DFT results

formula; symmetry; case; method; remark; result; experimental value
HfSiC2; Cm, no. 8; Nb_{Hf} (site 1 of 2), -1.5% biaxial strain in the (11-20) plane (indexed on the ordered cell), 1 in 8; DFT (r2SCAN); -; "total spin moment per cell 1 Bohr magnetons; maximum site-projected spin moment 0.095 Bohr magnetons"; -
AlBP2; C2/m, no. 12; Ge_{P} (next to 1 B), 12.5% Ge substitution; revPBE+D3(BJ); -; electronic density of states near the Fermi level (within about 0.4 eV) 0.079 states/eV per atom; -
Ag; R-3m, no. 166; Au_{Ag} (site 1 of 2), 3.7% Au substitution; DFT (r2SCAN); -; "a-axis length 2.890 Å; lattice parameter c 21.51 Å; mean dopant-site bond length (CN = 12) 2.906 Å; lattice volume change on a per-atom basis -0.157 %"; -
HgK4PAs; R3m, no. 160; Ge_{As}, substitution level 1/4; DFT (PBE); -; "total spin moment per cell 1 Bohr magnetons; maximum site-projected spin moment 0.235 Bohr magnetons"; -
In4Se3S; C2/m; sheet, 1 layer; PBE+D3(BJ); -; E_f -0.45 eV/atom; -
InAl2P2As; Imm2; -; DFT (PBEsol); -; "a-axis length 4.000 Å; b lattice parameter 12.04 Å; lattice parameter c 5.663 Å"; -
ordered Hf0.125Ti0.875Si; Pm, no. 6; Al_{Si} (site 8 of 8), 3.12% Al substitution; DFT (r2SCAN); -; "a-axis length 8.254 Å; b lattice parameter 3.655 Å; lattice parameter c 8.292 Å; mean dopant-site bond length (CN = 9) 2.636 Å; lattice volume change on a per-atom basis 0.408 %"; -
Ag2Mg; -; (001)-oriented slab, approximately 10 Å in thickness, {0001}-oriented in the parent hexagonal frame, aluminum in place of the outermost silver; DFT (PBEsol); -; "mean distance to the closest neighbouring atom 2.805 Å; distance between the outermost atomic planes 7.620 Å; dNN between a substituted site and the rest of the film 2.776 Å"; -
ordered Sn0.75Si0.25O2; P2, no. 3; -; rigid-ion Morse (force field); -; K0 215 GPa; -
Cd2MgSeTe2 (11-20); P3m1, no. 156; slab thickness = 6.7 Å; DFT (PBEsol); -; ionization energy 5.47 eV; -
Fe3Y; R-3m, no. 166; -; DFT (PBE); -; net magnetization 1.38 μB per atom; saturation moment per atom 1.31 μB
MoTaSe2Te2; P-6m2, no. 187; Te_{i} (q = 0), simulation box of 24 atoms; r²SCAN+rVV10; doubtful: the cells may differ in a second way, such as a distortion that only some of them made, so their differences needn't come from the stated change; electronic density of states near the Fermi level (within about 0.4 eV) 0.344 states/eV per atom; -
chalcopyrite BeSiN2; -; -; RPBE; doubtful: it includes the strain energy of another functional's geometry; E_f -1.07 eV/atom; -
InAl3O6; R3; Zr substituting for Al (site 2 of 3), 1 in 12; DFT (PBEsol); -; "a-axis length 5.027 Å; lattice parameter c 13.49 Å; mean dopant-site bond length (CN = 6) 2.087 Å; lattice volume change on a per-atom basis 3.850 %"; -
GaAlN2; P3m1; (11-20) surface, 6.3 Å film; DFT-LDA; -; ionization energy 6.13 eV; -
A15 OsMo3; -; Vac_{Mo} (q = 0), simulation box of 32 atoms; DFT (r2SCAN); -; electronic density of states near the Fermi level (within about 0.4 eV) 0.899 states/eV per atom; -